Rb2Pb2USe6 (space group C2/m) by r²SCAN+rVV10 shifted to the HSE06 gap → zero-frequency electronic refractive index 2.56, high-frequency dielectric constant 6.57, refractive index at 589 nm 3.05, birefringence Δn at long wavelengths 0.400, birefringence (λ = 589 nm) 0.854, photon energy hν at the 1 per micron onset of direct absorption 2.23 eV
LiSO3Br (space group C2/m) by r²SCAN+rVV10 → EFG tensor eigenvalue Vzz for Li 0.095 ×10²¹ V/m², Li-site field-gradient asymmetry parameter 0.30, magnitude of e²qQ/h at the Li site 0.092 MHz, max. NQR freq. (Li) 0.046 MHz, EFG tensor eigenvalue Vzz for S 3.27 ×10²¹ V/m², S-site field-gradient asymmetry parameter 0.32
dicalcium ferrite (space group Pbam) by r²SCAN+U → cell volume per atom 11.9 Å^3/atom [expt.: Ca2Fe2O5 (Pnma): volume 12.40 Å³/atom (diffraction)]
Cu2ZnIn (space group P4/mmm) by r2SCAN → R(450 nm) 74 %, R(550 nm) 71 %, R(633 nm) 70 %, R(650 nm) 70 %
Ba2MgGa2As4 (space group C2/m) by r²SCAN+rVV10 shifted to the HSE06 gap → theoretical onset–gap separation (E_onset − E_gap) 0.56 eV, photon energy hν at the 10 per micron onset of direct absorption 1.98 eV, direct absorption coefficient at 589 nm 14 per μm, ideal solar cell efficiency η (thickness L = 0.5 μm, direct absorption) 8.4 %
UMoB4 (space group Cmmm) by r2SCAN → density of states at the Fermi level with spin-orbit coupling 0.49 per eV per atom
BaIr2GeB (space group I4mm) by r2SCAN → 5p orbital population per Ba atom (occupied states) 6.0, centre of gravity of the occupied Ba 5p states with respect to the Fermi energy -13.76 eV, 5d orbital population per Ir atom (occupied states) 8.0, centre of gravity of the occupied Ir 5d states with respect to the Fermi energy -3.43 eV, 4s orbital population per Ge atom (occupied states) 1.6, centre of gravity of the occupied Ge 4s states with respect to the Fermi energy -9.03 eV
Pa2InSb3 (space group P-4m2) by r²SCAN+rVV10 → 6d orbital population per Pa atom (occupied states) 3.2, 5f orbital population per Pa atom (occupied states) 1.6, centre of gravity of the occupied Pa 5f states with respect to the Fermi energy -1.08 eV, 5s orbital population per In atom (occupied states) 1.1, centre of gravity of the occupied In 5s states with respect to the Fermi energy -5.31 eV, 5p orbital population per In atom (occupied states) 1.8
La3Ir2PtSn3 (space group P-62m) by r2SCAN → single-crystal elastic constant C11 165 GPa, single-crystal elastic constant C12 71.7 GPa, single-crystal elastic constant C13 82.6 GPa, single-crystal elastic constant C33 178 GPa, single-crystal elastic constant C44 50.3 GPa
BaNiRhP2 (space group I-4m2) by r2SCAN → D(EF) 0.76 per eV per atom
VNiAl (space group Cmcm) by r2SCAN → rigidity modulus 76.3 GPa, E 197 GPa, Poisson's ratio (μ) 0.29, density 6.07 g/cm^3, bulk modulus B 156 GPa, Ranganathan–Ostoja-Starzewski anisotropy index 2.4
Sc2FeAu (space group P4/mmm) by r2SCAN → σ_abs/V for a small spherical nanoparticle in water at λ = 400–700 nm 21 μm²/μm³, σ_abs/V for a small spherical nanoparticle in water at λ = 700–1350 nm 7.9 μm²/μm³
Y2RuPd (space group P4/mmm) by r2SCAN → EFG tensor eigenvalue Vzz for Pd -4.81 ×10²¹ V/m², Pd-site field-gradient asymmetry parameter 0.00, magnitude of e²qQ/h at the Pd site 76.8 MHz, max. NQR freq. (Pd) 23.0 MHz
Mg2Rh5AuB2 (space group P4/mbm) by r2SCAN → hyperbolic spectral bandwidth Δ(ħω) 0.00 eV, mean interband ε″ (800–2500 nm) 28
Pt2AgGa2 (space group P4/mbm) by r2SCAN → formation energy -0.51 eV/atom
Ca2Pd3ZnAs4 (space group P-4m2) by r2SCAN → worst-axis resistivity scaling figure of merit ρ0 × λ 32.0 ×10⁻¹⁶ Ω m²